DFT results

1. LuAlHfO$_{5}$ in No. 38, under an applied pressure of 6 GPa: PET-OMAD-S+D3(BJ) (machine-learned potential) average volume per atom 12.2 A^3/atom
2. MnFeNi$_{6}$ in No. 123, biaxial ε$_{∥}$ = +2.4%, (110) plane: GGA-PBE theoretical band-gap energy 0.00 eV
3. MgCd2HgS4 in P3m1: revPBE theoretical smallest direct gap 0.887 eV
4. Ag$_{5}$NiSn$_{2}$ in No. 6: GGA-PBEsol lattice parameter along the a axis 4.988 Å, cell length b 4.646 Å, c 5.919 Å, mass per unit volume 10.11 g/cm^3, avg. NN distance r$_{NN}$ 2.805 Å, angle β between the conventional lattice vectors a and c 90.54 °
5. 27R-silicon carbide in No. 160: GFN1-xTB (tight binding) average electron effective mass 0.57 mₑ [lab value: SiC (α, P63mc): electron mass 0.6 m_e (averaged effective mass)]
6. SnSi$_{2}$O$_{6}$ in No. 5, -1% uniaxial strain parallel to [100]: DFT-LDA lattice parameter along the a axis 8.945 Å, cell length b 4.780 Å, c 5.631 Å, mass per unit volume 3.737 g/cm^3, avg. NN distance r$_{NN}$ 1.654 Å, distance from silicon to the closest atom in its first coordination shell 1.615 Å
7. Cu$_{6}$Hg$_{3}$As$_{4}$S$_{12}$ in No. 146, +1.5% uniaxial strain parallel to [0001]: revPBE+D3(BJ) average volume per atom 19.7 A^3/atom [lab value: unstrained Cu6Hg3As4S12 (R3): volume 20.43 Å³/atom (diffraction)]
8. Mg4PdZn in C2/m, +0.5% uniaxial strain along [010]: GGA-PBE longest Pd–neighbour distance in the first coordination sphere 2.770 Å